First-principles data

crystal	symmetry	system	method	remark	result	experimental value
ZnS	#156	hole carriers	HSE06 + spin-orbit coupling	-	S at carrier concentration 1e+18 cm⁻³ and T = 300 K 542 μV/K; S at carrier concentration 1e+19 cm⁻³ and T = 300 K 347 μV/K; S at carrier concentration 1e+20 cm⁻³ and T = 300 K 172 μV/K	-
IrF₃	#167	vanadium incorporated on the iridium sublattice, in the growth regime where the defect forms most readily	r2SCAN with HSE06 band edges	further charges may be stable	energy of formation for net charge +2 with the electron chemical potential at the VBM 0.29 eV; energy of formation for net charge 0 with the electron chemical potential at the VBM 0.40 eV	-
CaV₀.₃₇₅Ti₀.₆₂₅O₃	#62	configurationally random alloy	r2SCAN+U	-	mixing enthalpy ΔH_mix 2.6 meV per atom; alloy interaction parameter 0.055 eV per shared site; net spin magnetic moment per atom 0.00 μB per atom	-
CeAuCd	P-62m	-	r2SCAN	-	width of the hyperbolic frequency range 0.00 eV	-
CoFeYGe₂	#119	-	r2SCAN	-	unscreened plasma frequency 1.51 eV; root-mean-square Fermi velocity 2.31 ×10⁵ m/s; interconnect figure of merit ρλ 55.0 ×10⁻¹⁶ Ω m²; minimum plasma frequency 1.34 eV; max. plasma freq. 1.80 eV; product of resistivity and electron mean free path along the most favourable axis 42.5 ×10⁻¹⁶ Ω m²	-
AlScY₂	#99	-	r2SCAN	-	mean atoms-in-molecules (AIM) charge on Y 0.63 e; mean atoms-in-molecules (AIM) charge on Sc 0.74 e; mean atoms-in-molecules (AIM) charge on Al -1.75 e	-
CaCo2Si	R-3m	-	r2SCAN + spin-orbit coupling	-	m_orb(Si) for M ∥ c 0.003 μ_B; orbital moment per Si atom (M ∥ a) 0.000 μ_B	-
TaSrF₇	#11	Fᵢ	r2SCAN with HSE06 band edges	-	unpaired electron count at charge +1 0.00	-
AlPt₆Ba₂Si	#166	-	r2SCAN	-	electric field gradient Vzz at Pt 26.3 ×10²¹ V/m²; electric field gradient asymmetry η at the platinum nucleus 0.98	-
Sn₄Pt₃IrCa₂	#115	-	r2SCAN	-	electric field gradient Vzz at Ir -4.38 ×10²¹ V/m²; electric field gradient asymmetry η at the iridium nucleus 0.00	-
Co₉CeSi₄	#140	-	r2SCAN + spin-orbit coupling	-	MCA constant 0.16 MJ/m³; E_MCA 0.019 meV per magnetic atom; magnetocrystalline anisotropy field μ₀H_A 0.54 T; dimensionless magnetic hardness (κ) 0.60; theoretical (BH)_max 111 kJ/m³	-
SrIrAuGa2	P4/nmm	197Au Mössbauer spectrum	r2SCAN	-	Au Mössbauer ΔEQ 1.67 mm/s; electric field gradient Vzz at Au 15.7 ×10²¹ V/m²; electric field gradient asymmetry η at the gold nucleus 0.00	-
Co₅La	#65	-	r2SCAN	-	net spin moment 1.31 μB per atom	Co5La (P6/mmm): saturation moment per atom 1.41 μB (4.2 K, magnetization)
open-framework Si (Si24)	-	Al_Si, Wyckoff position 8f (0, 0.43, 0.16), at the chemical potential limit most favorable to the defect	r2SCAN with HSE06 band edges	-	formation energy ΔEf with the Fermi level at the center of the bandgap 0.72 eV	-
amorphous Al0.9Y0.1O1.5 on 4H-SiC	-	-	r2SCAN	a learned potential made the glass	dielectric layer mass density 3.251 g/cm^3; ε∞ of the gate dielectric 2.806	-
Tb3CuSnS7	P63	-	r2SCAN	signs depend on the cell's orientation	nonlinear optical coefficient d31 -2.75 pm/V	-